First-principles data

Within r2SCAN+rVV10, ordered Sb2Te1.5Se1.5 (Cm) is found to have a bulk modulus of 32 GPa. Within hybrid DFT (HSE06), DyNaSe2 (R-3m) (remark: 4f levels left out) is found to have a calculated band gap of 2.61 eV. a (1 0 1)-oriented AlHg2AgS4 surface (I-42m) was studied in r2SCAN+rVV10, where its surface energy equals 0.43 J/m2. Within DFT (r2SCAN), ZrCs2As2 (Ibam) is found to have a net magnetic moment of 0.00 μB/atom. Within hybrid DFT (HSE06), MgBi4Te7 (P-3m1) is found to have a calculated band gap of 0.98 eV. a (2 3 1)-oriented ordered Mg0.8Hg0.2 surface (I4/m) was studied in DFT (r2SCAN), where its work function equals 3.82 eV. Mg2SrSb2 (P-3m1) was studied in r2SCAN+rVV10, where its volume equals 30.0 Å³/atom. Experiment gives it a volume of 29.96 Å³/atom (diffraction). ZnCo2Ge2 (P-3m1) was studied in DFT (r2SCAN), where its density equals 8.27 g/cm³, its energy above competing phases equals 79 meV/atom, its cohesive energy equals 3.75 eV/atom and its states at Fermi level equals 0.57 per eV per atom. Within DFT (r2SCAN), a (1 0 1)-oriented GaMg2AgTe4 surface (I-4) is found to have a surface energy of 0.42 J/m2. Mg2ZnO3 (Cmc21) was studied in hybrid DFT (HSE06), where its calculated band gap equals 4.31 eV. RhMg2Ce (Cmcm) (no spin) was studied in DFT (r2SCAN), where its density equals 5.54 g/cm³, its cohesive energy equals 3.63 eV/atom and its states at Fermi level equals 0.904 per eV per atom. Within hybrid DFT (HSE06), Sb2O5Se (Aem2) is found to have a calculated least direct gap of 3.90 eV and a calculated band gap with spin-orbit coupling of 3.71 eV.